At the GGA-PBE level, Sc2Ga2SiO8 [C2/m, #12] shows an average Sc-site bond length (6 nearest neighbors) of 2.120 Å.

According to r2SCAN+rVV10, Cd5HgS5Se [P3m1, #156] (pressurized to 0.5 GPa) has an atomic volume of 25.5 Å^3/atom.

According to MACE-MPA-0 (machine-learned potential), ZrWMo2N4 [P2/m] (at 3 GPa) has an atomic volume of 10.5 Å^3/atom.

According to GGA-PBEsol, Hf3Zr [Pmm2, #25] (+1.2% biaxial strain parallel to (010)) has a density of states within about 0.2 eV of the Fermi energy of 0.818 states/eV per atom, a Fermi-surface average of v_F of 3.358 10⁵ m/s, a strain energy per atom of 3.715 meV/atom and an average in-plane stress (σ_xx + σ_yy)/2 (tensile > 0) of 2.311 GPa.

At the WC level, Tl2InI3 [Cmmm] shows a formation energy per atom of -0.79 eV atom⁻¹.

At the r2SCAN+rVV10 level, Ge2Y2O5 [P-3m1, #164] shows an atomic volume of 14.5 Å^3/atom.

According to PET-MAD-S 1.6 (machine-learned potential), Ga3P2As [Imm2, #44] has a bulk elastic modulus of 72 GPa.

According to LAK, BaTaSbO6 [F-43m, #216] (constrained to the SrTaSbO6 lattice) (remark: doubtful) has a direction-averaged hole mass m_h (harmonic mean) of 1.465 m_0.

At the vdW-DF-C09 level, WMoO6 [Amm2] (+2.25% shear strain between [010] and [001]) (remark: doubtful) shows a direction-averaged hole mass m_h (harmonic mean) of 1.545 m_0.

According to PBE+D3(BJ), MoReS2Se2 [P3m1, #156] has an atomic volume of 18.2 Å^3/atom.

At the WC level, a 2D sheet of BiSbTe3 (both in-plane lattice constants changed by +3%) shows a direction-averaged hole mass m_h (harmonic mean) of 0.671 m_0.

According to r²SCAN, MoC [P4/nmm, #129] (pressurized to 10 GPa) has an atomic volume of 10.1 Å^3/atom.

At the PBE+D3(BJ) level, CSi3O8 [Cmmm, #65] shows a CBM effective mass of 0.54 m_0.

According to SevenNet-0 (machine-learned potential), Sn3Ge3Si2 [P3m1, #156] has a bulk elastic modulus of 48 GPa.

At the GGA-PBE level, CdSiAs2 [R3m, #160] (+2.4% biaxial (0001) strain at constant perpendicular cell length) shows a density of states within about 0.2 eV of the Fermi energy of 0.273 states/eV per atom.

According to r²SCAN, Pb7GeO8 [Cm] has a calculated direct band gap of 1.410 eV.

According to GGA-PBEsol, RuAl2 [I4/mmm, #139] (-1% biaxial strain parallel to (001)) has a strain energy per atom of 3.067 meV/atom and an average in-plane stress (σ_xx + σ_yy)/2 (tensile > 0) of -3.406 GPa.

According to GGA-PBEsol, Cd3Sc2O6 [R3m] has a mass per unit volume of 5.569 g/cm3, an average nearest-neighbour interatomic distance of 2.127 Å, a lattice constant a of 3.444 Å, a c-axis lattice parameter of 45.55 Å and an average first-shell bond length around the Sc site of 2.121 Å.

According to Stillinger-Weber (force field), HgZnSTe [P3m1, #156] (pressurized to 3 GPa) (remark: without LO-TO splitting) has a maximum zone-center phonon frequency (no LO-TO splitting) of 430 cm⁻¹.

At the PW91 level, GeO2 [P4_12_12, #92] (pressurized to 6 GPa) shows a H − H(P6222) of -161.8 meV/atom.

According to PBE+U, HgCoO2 [Pna2_1, #33] has a net magnetization of 0.00 μB per atom.

At the LDA level, InPb2VO6 [Amm2] (on the lattice of ScPb2VO6) shows a direction-averaged hole mass m_h (harmonic mean) of 0.524 m_0.

According to LDA, CoPd [Pm-3m] has a density of states within about 0.2 eV of the Fermi energy of 1.696 states/eV per atom, a Fermi-surface average of v_F of 2.358 10⁵ m/s, a spin polarisation near the Fermi level of -83.58 % and a largest single-site spin moment (m_max) of 1.892 μB. In experiments on CoPd (alloy, Fm-3m), the ordered moment is 2 μB (for Co, neutron diffuse scattering).

According to GGA-PBE, MoNbAl4 [P2, #3] (pressurized to 7.5 GPa) has a density of states within about 0.4 eV of the Fermi energy of 0.744 states/eV per atom.